HSE run on monazite-type LaAsO₄ finished: atomic volume = 14 A^3/atom
r²SCAN run on W2AlSi3 [P4mm] finished: atomic volume = 14 A^3/atom
r²SCAN+U run on TlBa₂FeO₅ [Ima2] finished: atomic volume = 17 A^3/atom
r²SCAN run on ZnGa2SiAs4 [I-42m] finished: atomic volume = 22 A^3/atom
HSE run on Sr₇Mo₄O₁₉ [C2/m] finished: atomic volume = 13 A^3/atom
r²SCAN run on CaNi₃ [R-3m] finished: atomic volume = 14 A^3/atom
r²SCAN run on Mg6Sn2Ge [P-3m1] finished: atomic volume = 24 A^3/atom
r²SCAN run on Li₄Th₃Si₄ [Immm] finished: atomic volume = 20 A^3/atom
r²SCAN run on Y₄In₄O₁₁ [P1] finished: atomic volume = 13 A^3/atom
r²SCAN+rVV10 run on Li₂HfP₂ [P-3m1] finished: atomic volume = 17 A^3/atom
HSE run on Hg₂SiS₄ [I-42m] finished: atomic volume = 25 A^3/atom
r²SCAN+rVV10 run on Na₃VOS₃ [Pnma] finished: atomic volume = 21 A^3/atom [measured: volume = 21.05 Å³/atom (diffraction)]
r²SCAN+rVV10 run on Bi₃OSe₃ [P6₃/m] finished: atomic volume = 28 A^3/atom
r²SCAN+U run on Ca₂BiVO₆ [Cmc2₁] finished: atomic volume = 15 A^3/atom
HSEsol run on Li₂CdTiO₄ [I-42m] finished: atomic volume = 12 A^3/atom
r²SCAN run on TaGeH [P-6m2] finished: atomic volume = 12 A^3/atom